Computed values

[RS-DDH] Al3GaGeAs2Se (space group Cm, #8): computed band gap = 1.8 eV
[MACE-MPA-0 (machine-learned potential)] Zn6S2TeSe3 (space group P1, #1), +1.5% uniaxial deformation along [001], cell otherwise fixed: energy relative to the unstrained cell = 1.602 meV/atom, uniaxial stress, positive in tension = 1.449 GPa
[LDA] InGa3Al2N6 (space group Pmm2, #25): volume = 12 Å³ per atom
[r²SCAN] KBrF6 (space group R-3): computed band gap = 4.2 eV
[GAM] ZrTa3C4 (space group I4/mmm, #139): formation energy = -0.1 eV per atom
[OFR2] LaZnGe (space group P-6m2): computed band gap = 0.0 eV
[PET-OMAD-S (machine-learned potential)] Nb5VIn2 (space group I4/mmm, #139): volume = 18 Å³ per atom
[HSE] Ca2FeN2 (space group C2/m, #12) (remark: not the ground state; doubtful): formation energy = -0.7 eV per atom
[HSE] TiAl2 (space group Cmmm): formation energy = -0.5 eV per atom
[r²SCAN] BaMn2Bi2 (space group I4/mmm, #139), at a pressure of 0.5 GPa: computed smallest direct gap = 0.673 eV
[PET-OMAD-S (machine-learned potential)] CuInTe2 (space group R3m): bulk modulus = 46 GPa; vs lab value: CuInTe2 (I-42d): bulk modulus = 45 GPa (at room temperature)
[HSE] Al5Sb3Se3 (space group Pmm2): computed smallest direct gap = 1.460 eV
[r2SCAN+rVV10] CaPdCu2 (space group R3m, #160): density of states within about 0.2 eV of the Fermi level = 0.354 states/eV per atom, mean Fermi velocity = 7.381 10⁵ m/s
[GGA-PBEsol] Cs2KNaOI2 (space group Immm, #71), (001) biaxial strain, ε = -1.2%: energy relative to the unstrained cell = 1.470 meV/atom, mean in-plane stress, positive in tension = -0.554 GPa
[evGW@r2SCAN] Ga5NAs4 (space group I-4m2, #119): computed band gap = 0.9 eV
[GGA-PBEsol] cubic spinel MgV2O4, -1.6% uniaxial strain parallel to [001] (remark: not the ground state): magnetic moment = 0.5 μB per atom
[SG4] In2AlGaAs2Sb2 (space group Pm, #6): shear modulus (Hill average) = 26.62 GPa, Young's modulus (Hill average) = 68.65 GPa, Poisson's ratio (Hill average) = 0.289, Vickers hardness (empirical estimate) = 4.020 GPa, longitudinal speed of sound in a polycrystal = 4.122 km/s, transverse speed of sound in a polycrystal = 2.244 km/s
[RS-DDH] InAl3P2As2 (space group Pmm2): computed band gap = 2.0 eV
[GGA-PBEsol] Ca2As3PN8 (space group P1, #1): formation energy = -0.3 eV per atom
[r²SCAN] SnGe2Si5 (space group Pmm2, #25), (100) biaxial strain, ε = -2.4%: lattice constant a = 4.031 Å, lattice constant b = 3.887 Å, lattice constant c = 11.03 Å, density = 3.887 g/cm³, mean distance to the nearest neighbour = 2.387 Å, shortest distance from Ge to its first shell of neighbours = 2.374 Å
[GGA-PBEsol] Mg6CdO7 (space group I4/mmm, #139): bulk modulus = 155 GPa
[r²SCAN] CsTlIn2Br4 (space group P2/m, #10): volume = 40 Å³ per atom
[LDA] In3GaSe4 (space group R3m) (remark: doubtful: the gap is so narrow that the bands may be inverted): electron effective mass = 0.06 electron masses
[LDA] InPbO3 (space group P-31m, #162): volume = 18 Å³ per atom
[r2SCAN+D3(BJ)+SOC] SrRuHgH6 (space group R3m, #160): formation energy = -0.3 eV per atom
[AM05] BaHfAs2O8 (space group C2/m, #12) (remark: doubtful): hole mass (harmonic mean over directions) = 3.732 m_e
[evGW0@r2SCAN] SnZrF6 (space group R-3, #148): computed smallest direct gap = 7.851 eV
[GGA-PBEsol] Pb4Se3Te (space group Pmmm, #47): formation energy = -0.5 eV per atom
[GGA-PBEsol] Sr2RuRhFe2Si4 (space group C222, #21) (remark: without LO-TO splitting): highest zone-center phonon = 433 cm⁻¹
[PET-MAD-S 1.6 (machine-learned potential)] Pb4SSeTe2 (space group R-3m): elastic constant C44 = 36.79 GPa, Poisson's ratio (Hill average) = 0.281, longitudinal speed of sound in a polycrystal = 3.096 km/s, transverse speed of sound in a polycrystal = 1.707 km/s, elastic Debye temperature = 179.2 K
[SOGGA] CsHF (space group C2/m, #12), at a pressure of 3 GPa: volume = 18 Å³ per atom
[GGA-PBEsol] Ni2As (space group P4/nmm, #129) (remark: doubtful: the cell is unstable against strain in DFT): elastic constant C11 = 220.9 GPa, elastic constant C12 = 151.7 GPa, elastic constant C13 = 148.1 GPa, elastic constant C33 = 309.5 GPa, elastic constant C44 = -103.3 GPa